compound & space group & system & method & remark & result & observed \\
\hline
RbNa5S6 & Amm2 & biaxially strained by +3% in the (010) plane & GGA-PBEsol & - & hole mass (harmonic mean over directions) 1.161 m_e & - \\
Nb3Sn & Pm-3m & - & revPBE & - & volume 19.0 Å³ per atom & Nb3Sn (Pm-3n): volume 18.64 Å³/atom (diffraction) \\
CaCN2 & R-3m & biaxially strained by +1% in the (0001) plane & SevenNet-0 (machine-learned potential) & - & energy relative to the unstrained cell 0.987 meV/atom; mean in-plane stress, positive in tension 1.036 GPa & - \\
ordered Cd0.75Mg0.25S0.5Se0.5 & P3m1 & - & GGA-PBE & - & calculated smallest direct gap 1.044 eV & - \\
TiSiC2 & P6_3mc & - & SevenNet-0 (machine-learned potential) & - & bulk modulus 192 GPa & - \\
PbSi3Ge4 & P-4m2 & - & MACE-MPA-0 (machine-learned potential) & - & elastic constant C44 26.92 GPa & - \\
ordered Ge0.25Si0.75 & P-4m2 & - & vdW-DF-cx & - & elastic constant C33 138.6 GPa; elastic constant C44 69.06 GPa; Poisson's ratio (Hill average) 0.219; Vickers hardness (empirical estimate) 8.576 GPa; longitudinal speed of sound in a polycrystal 7.189 km/s; transverse speed of sound in a polycrystal 4.310 km/s & - \\
KInSe2 & I-42d & - & MACE-MPA-0 (machine-learned potential) & - & energy of formation -0.90 eV per atom & - \\
Ni3Pd & Fm-3m & - & GGA-PBEsol & doubtful: it includes the strain energy of another functional's geometry & energy of formation 0.15 eV per atom & - \\
Nb3AsP2 & C2 & - & r²SCAN & - & volume 16.5 Å³ per atom & - \\
BeZnS2 & P3m1 & - & GW (G0W0@PBE) & - & calculated smallest direct gap 4.609 eV & - \\
LiCr2InF8 & I422 & - & PBE+U & - & net moment 0.67 μB per atom & - \\